Calculated properties

1. Tl₃ScAs₄O₁₆ (space group C2/m): HSE06 hybrid DFT calculated band gap with spin-orbit coupling 2.79 eV
2. bismuth aluminum tungsten oxide BiAlWO₆ (space group P31c): r2SCAN meta-GGA density 7.61 g/cm³, energy above competing phases 31 meV/atom, cohesive energy 5.76 eV/atom
3. manganese antimonide MnSb₂ (space group I4/mcm): r2SCAN meta-GGA largest atomic moment 3.89 μB, magnetisation 0.00 T, size of the spin polarisation at Fermi level 0.00 %, lead of parallel spins over the best other order -63 meV per magnetic atom [measured: MnSb2 (Pnnm): ordered moment = 2.7 μB (for Mn, 4 K, powder neutron diffraction)]
4. ordered Hf₀.₃₁₂₅Ti₀.₆₈₇₅O₂ (space group I4̄m2): r2SCAN+rVV10 volume 12.1 Å³/atom
5. intermetallic ErZrNi (space group Pnma), (112) surface plane, no spin: r2SCAN+rVV10 work function 3.66 eV
6. KNiV3O9 (space group P-6c2): GGA-PBEsol magnetic moment 0.00 μB/atom
7. GaSbO₄ (space group P2₁2₁2): r2SCAN+rVV10 density 6.72 g/cm³, energy above competing phases 15 meV/atom, cohesive energy 4.73 eV/atom [measured: GaSbO4 (tetragonal, P42/mnm): density = 6.57 g/cm³ (powder, from lattice parameters, X-ray density)]
8. zirconium aluminum oxide Zr₃AlO (space group Cmcm): r2SCAN meta-GGA formation energy -1.42 eV/atom
9. potassium lead titanium oxide K₂Pb₂Ti₂O₇ (space group P3̄): r2SCAN meta-GGA bulk modulus 38 GPa
10. intermetallic Nb₂CoOsSn₂ (space group I4̄2d), (110) surface plane: r2SCAN meta-GGA surface energy 1.93 J/m2
11. Zn₂PI (space group Pna2₁), (011) surface plane: r2SCAN+rVV10 surface energy 0.47 J/m2
12. BeCuAgGeTe₄ (space group I4̄): HSE06 hybrid DFT magnetic moment 0.00 μB/atom
13. Th₂O₂S (space group P3̄m1), (101̄2) surface plane: r2SCAN meta-GGA surface energy 1.03 J/m2
14. Cd₂SbBr₂ (space group P2₁): r2SCAN+D4 formation energy -0.66 eV/atom
15. ordered CuI₀.₅Br₁.₅ (space group Imm2): r2SCAN meta-GGA (remark: the magnetic order is undecided) largest atomic moment 0.22 μB, magnetisation 0.00 T, size of the spin polarisation at Fermi level 0.00 %, lead of parallel spins over the best other order -3 meV per magnetic atom
16. copper molybdenum oxide Cu₂MoO₄ (space group Fddd): the study of doping limits (r2SCAN, against HSE06's band edges) n-type doping limit below the conduction-band bottom 1.26 eV, p-type doping limit above the valence-band top -0.09 eV
17. silver sulfide Ag₂S (space group P2₁2₁2₁): HSE06 hybrid DFT volume 19.4 Å³/atom [measured: Ag2S (P21/c): volume = 18.90 Å³/atom (diffraction)]
18. La₅CaSi₁₂ON₂₁ (space group Cm): r2SCAN+U ΔSCF, scaled to measurement estimated energy of Ce³⁺'s lowest 4f-5d absorption 2.77 eV
19. magnesium tin fluoride MgSn₂F₉ (space group P1̄): r2SCAN meta-GGA density 4.11 g/cm³, energy above competing phases 26 meV/atom, cohesive energy 4.30 eV/atom
20. W₃TeSe₅ (space group Cmc2₁), (023) surface plane: r2SCAN+rVV10 (remark: may be polar) surface energy 1.08 J/m2
21. magnesium manganese nitride MgMnN₂ (space group Pnma): r2SCAN meta-GGA formation energy -0.64 eV/atom
22. lithium magnesium oxide Li₂MgO₂ (space group Ibca), (100) surface plane: r2SCAN meta-GGA surface energy 1.45 J/m2
23. NbO₂Cl (space group P4/n), (110) surface plane: r2SCAN meta-GGA ionization potential 8.22 eV
24. copper iridium telluride CuIrTe₄ (space group P2₁/c), (201) surface plane: r2SCAN+rVV10 surface energy 0.69 J/m2
25. Na₂Sr₄O₁₀ (space group C2/c): r2SCAN meta-GGA magnetic moment 0.00 μB/atom
26. Ag₂GeTe₂S (space group Cmc2₁): r2SCAN+rVV10 density 5.82 g/cm³, energy above competing phases 59 meV/atom, cohesive energy 3.17 eV/atom
27. AlBeHgCuTe₄ (space group I4̄): r2SCAN meta-GGA Young's modulus 66 GPa
28. Co₄₇FeSi₂₃B (space group P1): r2SCAN meta-GGA largest atomic moment 2.73 μB, magnetisation 0.62 T, size of the spin polarisation at Fermi level 33 %, lead of parallel spins over the best other order 6 meV per magnetic atom
29. MnFeGa2 (space group P4/mmm): r2SCAN meta-GGA bulk modulus 122 GPa
30. TaCuAgRbS₄ (space group Ama2): r2SCAN meta-GGA magnetic moment 0.00 μB/atom
31. CaNi5 (space group P6/mmm): r2SCAN meta-GGA density 6.90 g/cm³, energy above competing phases 1 meV/atom, cohesive energy 4.30 eV/atom, states at Fermi level 0.87 per eV per atom [measured: density = 6.61 g/cm³ (CaCu5 type, calculated from lattice parameters)]
32. CaSb₃S₃Br₅ (space group Pm), (001) surface plane: r2SCAN+rVV10 (remark: may be polar) surface energy 0.28 J/m2